{"compound": "AgCuAl", "space_group": "Imm2, no. 44", "system": "at a pressure of 6 GPa", "method": "PBEsol", "volume [Å³/atom]": 13.6}
{"compound": "MoVSSe3", "space_group": "P3m1, no. 156", "system": "biaxial ε∥ = +2%, (0001) plane", "method": "PBE+D3(BJ)", "net magnetic moment [μB/atom]": 0.13}
{"compound": "aluminum tantalate (AlTaO4)", "space_group": "P-4m2, no. 115", "method": "PW91", "volume [Å³/atom]": 10.1, "measured": "AlTaO4 (C2/m): volume = 11.73 Å³/atom (diffraction)"}
{"compound": "VSnSe4", "system": "2D sheet, uniaxial strain of -1% parallel to the shortest primitive vector", "method": "PBEsol", "density of states within about 0.2 eV of the Fermi level [states/eV per atom]": 0.395, "energy relative to the unstrained cell [meV/atom]": 0.538, "uniaxial stress, positive in tension [N/m]": -0.333}
{"compound": "Sn3ZnO4", "space_group": "Pmm2, no. 25", "method": "PBE+D3(BJ)", "lattice constant a [Å]": 3.814, "lattice constant b [Å]": 7.766, "lattice constant c [Å]": 4.687, "density [g/cm³]": 5.807, "mean distance to the nearest neighbour [Å]": 2.122, "shortest distance from O to its first shell of neighbours [Å]": 1.996}
{"compound": "Mg6AuSb", "space_group": "Amm2, no. 38", "method": "LDA", "remark": "doubtful: it includes the strain energy of another functional's geometry", "formation energy [eV/atom]": -0.20}
{"compound": "K4Cl3Br", "space_group": "R-3m", "method": "PBE+D3", "mean electron effective mass [m_e]": 0.44}
{"compound": "ordered Mg0.5Zn0.5Te", "space_group": "P-4m2, no. 115", "system": "biaxially strained by +3% in the (001) plane, cell otherwise fixed", "method": "PBEsol", "lowest optical phonon at the zone centre (negative if imaginary) [cm⁻¹]": 57.63}
{"compound": "NaKNiF4", "space_group": "I4mm, no. 107", "system": "biaxially strained by +2.4% in the (001) plane, cell otherwise fixed", "method": "PBEsol", "mean distance to the nearest neighbour [Å]": 2.122, "shortest distance from Na to its first shell of neighbours [Å]": 2.442, "longest distance from Na to its first shell of neighbours [Å]": 2.872}
{"compound": "PbSiC2", "space_group": "R3m, no. 160", "system": "biaxial ε∥ = -2%, (0001) plane", "method": "PBE", "hole mass (harmonic mean over directions) [m_e]": 0.243, "energy relative to the unstrained cell [meV/atom]": 12.18, "mean in-plane stress, positive in tension [GPa]": -6.945}
{"compound": "TaNbO5", "space_group": "I4mm, no. 107", "method": "HSE06@PBE", "computed smallest direct gap [eV]": 3.163}
{"compound": "InGaAlP3", "space_group": "Imm2", "method": "GFN1-xTB (tight binding)", "shear modulus (Hill average) [GPa]": 33.67, "Young's modulus (Hill average) [GPa]": 87.37}
{"compound": "1T-chromium disulfide", "method": "HSEsol", "net magnetic moment [μB/atom]": 0.71}
{"compound": "hexagonal close-packed silver", "method": "GFN1-xTB (tight binding)", "volume [Å³/atom]": 18.9, "measured": "volume = 17.81 Å³/atom (diffraction)"}
{"compound": "PbSnSe2", "space_group": "R-3m", "method": "r²SCAN", "remark": "doubtful: the gap is so narrow that the bands may be crossed or inverted", "computed band gap [eV]": 0.10}
{"compound": "LaScNb2O8", "space_group": "I-4, no. 82", "method": "SevenNet-l3i5+D3(BJ) (machine-learned potential)", "lowest optical phonon at the zone centre (negative if imaginary) [cm⁻¹]": 90.93}
{"compound": "ordered Na0.8Li0.2H", "space_group": "I4/mmm, no. 139", "method": "HSE06+D3(BJ)", "computed smallest direct gap [eV]": 4.921}
{"compound": "ordered HgTe0.75Se0.25", "space_group": "P-43m, no. 215", "method": "PET-MAD-S 1.6 (machine-learned potential)", "formation energy [eV/atom]": -0.22}
{"compound": "NbWHf2Ge8", "space_group": "Pmmm, no. 47", "method": "PBEsol", "density of states within about 0.4 eV of the Fermi level [states/eV per atom]": 0.405}
{"compound": "epsilon-iron", "method": "optB88-vdW", "volume [Å³/atom]": 10.2, "measured": "Fe (Im-3m): volume = 11.78 Å³/atom (diffraction)"}
{"compound": "luzonite-type In0.75Ga0.25As", "space_group": "P-43m, no. 215", "system": "biaxial ε∥ = -1.5%, (001) plane", "method": "PBEsol", "volume [Å³/atom]": 26.4}
{"compound": "BaAl2Te4", "space_group": "I422, no. 97", "method": "revPBE", "computed band gap [eV]": 1.69}
{"compound": "titanium orthosilicate (TiSiO4)", "space_group": "P2, no. 3", "method": "PBEsol", "volume [Å³/atom]": 16.7}
{"compound": "LuBiAl2O6", "space_group": "P4/mmm", "system": "at 6 GPa", "method": "PBEsol", "volume [Å³/atom]": 10.0}